Computed values

Calculations on zinc-blende CdTe (F-43m) (temperature: 300) with Boltzmann equation in the hybrid HSE06 yield a HSE06 lattice thermal conductivity κ_lat at 300 K, averaged over x, y and z of 6.8 W/mK, a smallest principal value of the HSE06 BTE lattice thermal conductivity tensor at 300 K of 6.81 W/mK, a lattice thermal conductivity anisotropy ratio κ_max/κ_min at 300 K (BTE, HSE06) of 1.00, a HSE06-BTE average phonon linewidth normalized by frequency at 300 K of 2.20 % and an off-diagonal share of the lattice thermal conductivity at 300 K in an HSE06 BTE calculation of 1.39 %. When it is measured, the thermal conductivity is 7.5 W/(m K) (300 K).
Calculations on Sr2Ga2GeO7 (P2_1, #4) (temperature: 300) with Boltzmann equation in the hybrid HSE06 yield a HSE06 lattice thermal conductivity κ_lat at 300 K, averaged over x, y and z of 2.02 W/mK, a smallest principal value of the HSE06 BTE lattice thermal conductivity tensor at 300 K of 1.77 W/mK, a lattice thermal conductivity anisotropy ratio κ_max/κ_min at 300 K (BTE, HSE06) of 1.26, a HSE06-BTE average phonon linewidth normalized by frequency at 300 K of 3.36 % and an off-diagonal share of the lattice thermal conductivity at 300 K in an HSE06 BTE calculation of 24.07 %.
Calculations on CdInSbTe (Pmn21) (temperature: 300) with Boltzmann equation in the hybrid HSE06 yield a HSE06 lattice thermal conductivity κ_lat at 300 K, averaged over x, y and z of 5.6 W/mK, a smallest principal value of the HSE06 BTE lattice thermal conductivity tensor at 300 K of 5.09 W/mK, a lattice thermal conductivity anisotropy ratio κ_max/κ_min at 300 K (BTE, HSE06) of 1.19, a HSE06-BTE average phonon linewidth normalized by frequency at 300 K of 1.50 % and an off-diagonal share of the lattice thermal conductivity at 300 K in an HSE06 BTE calculation of 1.23 %.
With Boltzmann equation in the hybrid HSE06, we obtain for CuCdAlTe3 (C222) (temperature: 300) a HSE06 lattice thermal conductivity κ_lat at 300 K, averaged over x, y and z of 4.4 W/mK, a smallest principal value of the HSE06 BTE lattice thermal conductivity tensor at 300 K of 3.82 W/mK, a lattice thermal conductivity anisotropy ratio κ_max/κ_min at 300 K (BTE, HSE06) of 1.24, a HSE06-BTE average phonon linewidth normalized by frequency at 300 K of 1.30 % and an off-diagonal share of the lattice thermal conductivity at 300 K in an HSE06 BTE calculation of 3.00 %.
With Boltzmann equation in the hybrid HSE06, we obtain for La2SbS5 (Pbam, #55) (temperature: 300) a HSE06 lattice thermal conductivity κ_lat at 300 K, averaged over x, y and z of 1.71 W/mK, a smallest principal value of the HSE06 BTE lattice thermal conductivity tensor at 300 K of 1.30 W/mK, a lattice thermal conductivity anisotropy ratio κ_max/κ_min at 300 K (BTE, HSE06) of 1.91, a HSE06-BTE average phonon linewidth normalized by frequency at 300 K of 2.77 % and an off-diagonal share of the lattice thermal conductivity at 300 K in an HSE06 BTE calculation of 18.59 %.
Calculations on ScGaO3 (C2/m) (temperature: 300) with Boltzmann equation in the hybrid HSE06 yield a HSE06 lattice thermal conductivity κ_lat at 300 K, averaged over x, y and z of 22.85 W/mK, a smallest principal value of the HSE06 BTE lattice thermal conductivity tensor at 300 K of 15.76 W/mK, a lattice thermal conductivity anisotropy ratio κ_max/κ_min at 300 K (BTE, HSE06) of 2.14, a mode-averaged phonon linewidth normalized by frequency at 300 K with the HSE06 hybrid functional of 1.0 % and an off-diagonal share of the lattice thermal conductivity at 300 K in an HSE06 BTE calculation of 1.34 %.
With Boltzmann equation in the hybrid HSE06, we obtain for CuInSnS4 thiospinel (Imma, #74) (temperature: 300) a HSE06 lattice thermal conductivity κ_lat at 300 K, averaged over x, y and z of 2.55 W/mK, a smallest principal value of the HSE06 BTE lattice thermal conductivity tensor at 300 K of 2.04 W/mK, a lattice thermal conductivity anisotropy ratio κ_max/κ_min at 300 K (BTE, HSE06) of 1.47, a mode-averaged phonon linewidth normalized by frequency at 300 K with the HSE06 hybrid functional of 3.7 % and an off-diagonal share of the lattice thermal conductivity at 300 K in an HSE06 BTE calculation of 9.70 %.
With Boltzmann equation in the hybrid HSE06, we obtain for BaMg3GeN4 (P-1, #2) (temperature: 300) a HSE06 lattice thermal conductivity κ_lat at 300 K, averaged over x, y and z of 4.2 W/mK, a smallest principal value of the HSE06 BTE lattice thermal conductivity tensor at 300 K of 3.67 W/mK, a lattice thermal conductivity anisotropy ratio κ_max/κ_min at 300 K (BTE, HSE06) of 1.38, a HSE06-BTE average phonon linewidth normalized by frequency at 300 K of 1.30 % and an off-diagonal share of the lattice thermal conductivity at 300 K in an HSE06 BTE calculation of 11.77 %.
With Boltzmann equation in the hybrid HSE06, we obtain for InGa2AlO6 (indium gallium aluminum oxide) (Pna2_1, #33) (temperature: 300) a HSE06 lattice thermal conductivity κ_lat at 300 K, averaged over x, y and z of 3.01 W/mK, a mode-averaged phonon linewidth normalized by frequency at 300 K with the HSE06 hybrid functional of 1.9 % and an off-diagonal share of the lattice thermal conductivity at 300 K in an HSE06 BTE calculation of 18.01 %.
Calculations on ScV2O6 (scandium vanadium oxide) (P2_1, #4) (temperature: 300) with Boltzmann equation in the hybrid HSE06 (remark: without scattering by spins) yield a HSE06 lattice thermal conductivity κ_lat at 300 K, averaged over x, y and z of 3.19 W/mK, a smallest principal value of the HSE06 BTE lattice thermal conductivity tensor at 300 K of 2.59 W/mK and a lattice thermal conductivity anisotropy ratio κ_max/κ_min at 300 K (BTE, HSE06) of 1.56.
Calculations on AgCdGaTe3 (Cc) (temperature: 300) with Boltzmann equation in the hybrid HSE06 yield a HSE06 lattice thermal conductivity κ_lat at 300 K, averaged over x, y and z of 2 W/mK, a smallest principal value of the HSE06 BTE lattice thermal conductivity tensor at 300 K of 1.89 W/mK, a lattice thermal conductivity anisotropy ratio κ_max/κ_min at 300 K (BTE, HSE06) of 1.10, a HSE06-BTE average phonon linewidth normalized by frequency at 300 K of 3.30 % and an off-diagonal share of the lattice thermal conductivity at 300 K in an HSE06 BTE calculation of 5.00 %.
With Boltzmann equation in the hybrid HSE06, we obtain for Gd2ZrO5 (gadolinium zirconium oxide) (Pnma, #62) (temperature: 300) (remark: without scattering by spins) a HSE06 lattice thermal conductivity κ_lat at 300 K, averaged over x, y and z of 4.85 W/mK, a smallest principal value of the HSE06 BTE lattice thermal conductivity tensor at 300 K of 3.72 W/mK and a lattice thermal conductivity anisotropy ratio κ_max/κ_min at 300 K (BTE, HSE06) of 1.88.
With Boltzmann equation in the hybrid HSE06, we obtain for Gd2SiO5 (C2/c, #15) (temperature: 300) (remark: without scattering by spins) a HSE06 lattice thermal conductivity κ_lat at 300 K, averaged over x, y and z of 3.1 W/mK, a smallest principal value of the HSE06 BTE lattice thermal conductivity tensor at 300 K of 2.85 W/mK and a lattice thermal conductivity anisotropy ratio κ_max/κ_min at 300 K (BTE, HSE06) of 1.13. As measured, Gd2SiO5 (monoclinic, P21/c) has a thermal conductivity of 4.5 W/(m K) (single crystal, 303 K, undoped).
With Boltzmann equation in the hybrid HSE06, we obtain for AgMg2AlS4 (silver magnesium aluminum sulfide) (Pmn2_1, #31) (temperature: 300) a HSE06 lattice thermal conductivity κ_lat at 300 K, averaged over x, y and z of 3.02 W/mK, a smallest principal value of the HSE06 BTE lattice thermal conductivity tensor at 300 K of 2.62 W/mK, a lattice thermal conductivity anisotropy ratio κ_max/κ_min at 300 K (BTE, HSE06) of 1.27, a HSE06-BTE average phonon linewidth normalized by frequency at 300 K of 2.36 % and an off-diagonal share of the lattice thermal conductivity at 300 K in an HSE06 BTE calculation of 6.72 %.
With Boltzmann equation in the hybrid HSE06, we obtain for Ni2Mn3O8 (nickel manganese oxide) (R-3m, #166) (temperature: 300) (remark: without scattering by spins) a HSE06 lattice thermal conductivity κ_lat at 300 K, averaged over x, y and z of 16.76 W/mK, a smallest principal value of the HSE06 BTE lattice thermal conductivity tensor at 300 K of 7.89 W/mK and a lattice thermal conductivity anisotropy ratio κ_max/κ_min at 300 K (BTE, HSE06) of 2.69.
With Boltzmann equation in the hybrid HSE06, we obtain for Cs3Nd(PO4)2 (P21/m) (temperature: 300) a HSE06 lattice thermal conductivity κ_lat at 300 K, averaged over x, y and z of 0.695 W/mK, a smallest principal value of the HSE06 BTE lattice thermal conductivity tensor at 300 K of 0.47 W/mK, a lattice thermal conductivity anisotropy ratio κ_max/κ_min at 300 K (BTE, HSE06) of 2.08, a HSE06-BTE average phonon linewidth normalized by frequency at 300 K of 4.31 % and an off-diagonal share of the lattice thermal conductivity at 300 K in an HSE06 BTE calculation of 33.52 %.
With Boltzmann equation in the hybrid HSE06, we obtain for GaAl2N3 (gallium aluminum nitride) (Cmc2_1, #36) (temperature: 300) a HSE06 lattice thermal conductivity κ_lat at 300 K, averaged over x, y and z of 109.73 W/mK, a smallest principal value of the HSE06 BTE lattice thermal conductivity tensor at 300 K of 104.20 W/mK, a lattice thermal conductivity anisotropy ratio κ_max/κ_min at 300 K (BTE, HSE06) of 1.10, a HSE06-BTE average phonon linewidth normalized by frequency at 300 K of 0.28 % and an off-diagonal share of the lattice thermal conductivity at 300 K in an HSE06 BTE calculation of 0.18 %.
With Boltzmann equation in the hybrid HSE06, we obtain for CdZn4S5 (cadmium zinc sulfide) (I-4, #82) (temperature: 300) a HSE06 lattice thermal conductivity κ_lat at 300 K, averaged over x, y and z of 15.5 W/mK, a smallest principal value of the HSE06 BTE lattice thermal conductivity tensor at 300 K of 14.83 W/mK, a lattice thermal conductivity anisotropy ratio κ_max/κ_min at 300 K (BTE, HSE06) of 1.06, a HSE06-BTE average phonon linewidth normalized by frequency at 300 K of 1.59 % and an off-diagonal share of the lattice thermal conductivity at 300 K in an HSE06 BTE calculation of 1.02 %.
Calculations on HfVO4 (hafnium vanadium oxide) (P2/c, #13) (temperature: 300) with Boltzmann equation in the hybrid HSE06 (remark: without scattering by spins) yield a HSE06 lattice thermal conductivity κ_lat at 300 K, averaged over x, y and z of 8.18 W/mK, a smallest principal value of the HSE06 BTE lattice thermal conductivity tensor at 300 K of 6.04 W/mK and a lattice thermal conductivity anisotropy ratio κ_max/κ_min at 300 K (BTE, HSE06) of 1.58.
With Boltzmann equation in the hybrid HSE06, we obtain for NaInNb(PO4)3 (R-3, #148) (temperature: 300) a HSE06 lattice thermal conductivity κ_lat at 300 K, averaged over x, y and z of 1.17 W/mK, a smallest principal value of the HSE06 BTE lattice thermal conductivity tensor at 300 K of 0.97 W/mK, a lattice thermal conductivity anisotropy ratio κ_max/κ_min at 300 K (BTE, HSE06) of 1.31, a HSE06-BTE average phonon linewidth normalized by frequency at 300 K of 7.88 % and an off-diagonal share of the lattice thermal conductivity at 300 K in an HSE06 BTE calculation of 52.99 %.
With Boltzmann equation in the hybrid HSE06, we obtain for Y3InO6 (Ia-3) (temperature: 300) a HSE06 lattice thermal conductivity κ_lat at 300 K, averaged over x, y and z of 8.72 W/mK, a smallest principal value of the HSE06 BTE lattice thermal conductivity tensor at 300 K of 8.72 W/mK, a lattice thermal conductivity anisotropy ratio κ_max/κ_min at 300 K (BTE, HSE06) of 1.00, a HSE06-BTE average phonon linewidth normalized by frequency at 300 K of 1.89 % and an off-diagonal share of the lattice thermal conductivity at 300 K in an HSE06 BTE calculation of 8.91 %.
With Boltzmann equation in the hybrid HSE06, we obtain for MgHgTe2 (magnesium mercury telluride) (I-42d, #122) (temperature: 300) a HSE06 lattice thermal conductivity κ_lat at 300 K, averaged over x, y and z of 1.23 W/mK, a smallest principal value of the HSE06 BTE lattice thermal conductivity tensor at 300 K of 1.21 W/mK, a lattice thermal conductivity anisotropy ratio κ_max/κ_min at 300 K (BTE, HSE06) of 1.02, a HSE06-BTE average phonon linewidth normalized by frequency at 300 K of 3.10 % and an off-diagonal share of the lattice thermal conductivity at 300 K in an HSE06 BTE calculation of 6.00 %.
With Boltzmann equation in the hybrid HSE06, we obtain for ZnCoFe4O8 (zinc cobalt iron oxide) (R3m, #160) (temperature: 300) (remark: without scattering by spins) a HSE06 lattice thermal conductivity κ_lat at 300 K, averaged over x, y and z of 13.9 W/mK, a smallest principal value of the HSE06 BTE lattice thermal conductivity tensor at 300 K of 13.60 W/mK and a lattice thermal conductivity anisotropy ratio κ_max/κ_min at 300 K (BTE, HSE06) of 1.07.
Calculations on NiFe2O4 (P4122) (temperature: 300) with Boltzmann equation in the hybrid HSE06 (remark: without scattering by spins) yield a HSE06 lattice thermal conductivity κ_lat at 300 K, averaged over x, y and z of 25.1 W/mK, a smallest principal value of the HSE06 BTE lattice thermal conductivity tensor at 300 K of 24.50 W/mK and a lattice thermal conductivity anisotropy ratio κ_max/κ_min at 300 K (BTE, HSE06) of 1.07. Measurements on NiFe2O4 (Fd-3m) find a thermal conductivity of 12.3 W/(m K) (polycrystal, 93.3% dense, 300 K, laser flash diffusivity).
Calculations on AcAsO (P2221) (temperature: 300) with Boltzmann equation in the hybrid HSE06 yield a HSE06 lattice thermal conductivity κ_lat at 300 K, averaged over x, y and z of 2.7 W/mK, a smallest principal value of the HSE06 BTE lattice thermal conductivity tensor at 300 K of 1.46 W/mK, a lattice thermal conductivity anisotropy ratio κ_max/κ_min at 300 K (BTE, HSE06) of 2.39, a HSE06-BTE average phonon linewidth normalized by frequency at 300 K of 1.72 % and an off-diagonal share of the lattice thermal conductivity at 300 K in an HSE06 BTE calculation of 4.95 %.
Calculations on Sn2Te3 (tin telluride) (Pnma, #62) (temperature: 300) with Boltzmann equation in the hybrid HSE06+D3 (remark: without scattering by electrons) yield a HSE06 lattice thermal conductivity κ_lat at 300 K, averaged over x, y and z of 0.83 W/mK, a smallest principal value of the HSE06 BTE lattice thermal conductivity tensor at 300 K of 0.36 W/mK and a lattice thermal conductivity anisotropy ratio κ_max/κ_min at 300 K (BTE, HSE06) of 4.55.
Calculations on BiSbSeBr (R-3m, #166) (temperature: 300) with Boltzmann equation in the hybrid HSE06+D3 (remark: without scattering by electrons, k-mesh untested) yield a HSE06 lattice thermal conductivity κ_lat at 300 K, averaged over x, y and z of 2.52 W/mK, a smallest principal value of the HSE06 BTE lattice thermal conductivity tensor at 300 K of 0.66 W/mK and a lattice thermal conductivity anisotropy ratio κ_max/κ_min at 300 K (BTE, HSE06) of 5.25.